triclinic C2H7N3O2 in No. 2, P = 4 GPa
functional: HSEsol
calculated band gap: 4.9 eV

cubic Ba2MgMnO6 in No. 225
functional: CHGNet 0.3.0 (machine-learned potential)
bulk modulus K: 104 GPa

PbGa2Se2Te2 in Cccm
functional: HISS
calculated band gap: 2.1 eV

delta-AlF6K3, biaxial ε_∥ = -2%, (001) plane
functional: SevenNet-l3i5 (machine-learned potential)
strain energy: 4.186 meV atom⁻¹
average in-plane stress (σ_xx + σ_yy)/2 (tensile > 0): -2.152 GPa

tetragonal PtRh2Sc3 in No. 123, biaxial ε_∥ = -3%, (001) plane
functional: PET-OMAD-S (machine-learned potential)
mean atomic volume: 16 Å^3/atom

In2GaAl2N5 in I-4m2
functional: r2SCAN+rVV10
CBM effective mass: 0.18 mₑ

trigonal GaY3Zn2 in No. 164
functional: SevenNet-0 (machine-learned potential)
remark: without LO-TO splitting
highest phonon wavenumber at q = 0 (without LO–TO splitting): 124 cm^-1

PbZnTe2 in R3m
functional: PET-OMat-S+D3(BJ) (machine-learned potential)
bulk modulus K: 24 GPa

Ti9Al3C2N in P-3m1, -1.2% biaxial strain in the (10-10) plane
functional: MACE-MPA-0 (machine-learned potential)
strain energy: 3.837 meV atom⁻¹
average in-plane stress (σ_xx + σ_yy)/2 (tensile > 0): -3.663 GPa

HfZrAg in I4mm
functional: r2SCAN meta-GGA
density of states N(E) averaged over approximately E_F ± 0.4 eV: 0.536 states/eV per atom
energy relative to the ordered P4/mmm structure: -1.930 meV atom⁻¹

RuRhAl4 in Cmmm
functional: PET-OMat-S (machine-learned potential)
mean atomic volume: 14 Å^3/atom

orthorhombic MnNb8 in No. 69, P = 4 GPa
functional: PET-OMat-S (machine-learned potential)
mean atomic volume: 17 Å^3/atom

monoclinic I3SbZn3 in No. 6
functional: optB88-vdW
CBM effective mass: 0.16 mₑ

HfCo7 in P-6m2
functional: HSE06 hybrid DFT
remark: doubtful: it relaxed to a cell whose proportions differ from the given one's by over 8%
mean atomic volume: 13 Å^3/atom

Y2Pt5P2 in P4/mmm
functional: PET-OMat-S (machine-learned potential)
bulk modulus K: 155 GPa

trigonal Br6CeCs2 in No. 164
functional: r2SCAN meta-GGA
mean atomic volume: 38 Å^3/atom

monoclinic C2La2N4O in No. 15
functional: HSE06+BSE
remark: doubtful
binding energy of the lowest zero-momentum exciton: 0.625 eV
E_X (lowest bright state): 4.124 eV
refractive index at λ = 589 nm from the Bethe–Salpeter equation: 2.225

Li3Sn in Fm-3m
functional: HSE06 hybrid DFT
remark: doubtful: it includes the strain energy of another functional's geometry
ΔH_f: -0.4 eV/atom

rhombohedral Be4MgSSe4 in No. 160, biaxial ε_∥ = +2%, (10-10) plane
functional: PET-OMAD-S (machine-learned potential)
mean atomic volume: 18 Å^3/atom

trigonal B6In2N5P3 in No. 156
functional: HSE06 hybrid DFT
remark: doubtful: it includes the strain energy of another functional's geometry
ΔH_f: 0.0 eV/atom

trigonal Fe2Pt in No. 164
functional: WC
density of states N(E) averaged over approximately E_F ± 0.2 eV: 1.213 states/eV per atom
degree of spin polarisation around E_F: -75.28 %
max. atomic spin moment m_s: 2.769 μB

orthorhombic ClF3K2Pd in No. 38
functional: SevenNet-0 (machine-learned potential)
bulk modulus K: 19 GPa

hexagonal GeLaZn in No. 194
functional: HSE06 hybrid DFT
ΔH_f: -0.8 eV/atom

tetragonal Rb2SnTe4Zn in No. 121
functional: HSE06 hybrid DFT
CBM effective mass: 0.36 mₑ

Ti3Pd3GeSi2 in Imm2
functional: HSE06 hybrid DFT
E_onset (α = 10 μm⁻¹): 1.918 eV
reflectance R at λ = 589 nm: 58.48 %
n(589 nm): 6.935
589 nm extinction coefficient: 1.963
n(193 nm): 2.042
193 nm extinction coefficient: 2.487

In5AlN3Sb3 in P3m1
functional: PET-OMAD-S (machine-learned potential)
remark: without LO-TO splitting
highest phonon wavenumber at q = 0 (without LO–TO splitting): 714 cm^-1

monoclinic InLiNaS4Sb in No. 10
functional: HSE06 hybrid DFT
mean atomic volume: 21 Å^3/atom

rutile SnO2 in P42/mnm, +0.75% shear strain between [110] and [001]
functional: HSE06 hybrid DFT
remark: doubtful: two programs disagree under PBEsol
calculated band gap: 2.9 eV
experiment: SnO2 (P42/mnm): band gap 3.7 eV (n-type)

C10H16O5 in P1, at 2 GPa
functional: rVV10
mean atomic volume: 7 Å^3/atom
experiment: C10H16O5 (P1) at ambient pressure: volume 8.60 Å³/atom (200 K, diffraction)

monoclinic PdSe3SnTe in No. 4, uniaxial strain ∥ [010]: -1%
functional: r2SCAN meta-GGA
strain energy: 0.529 meV atom⁻¹
applied uniaxial stress (σ > 0 for tension): -0.659 GPa

Ni9InSn2 in P4/mmm
functional: MS0
density of states N(E) averaged over approximately E_F ± 0.4 eV: 0.570 states/eV per atom
degree of spin polarisation around E_F: -23.92 %
max. atomic spin moment m_s: 0.507 μB

VWMn4 in P-3m1, on the lattice of NbWMn4
functional: HSE06 hybrid DFT
calculated band gap: 0.0 eV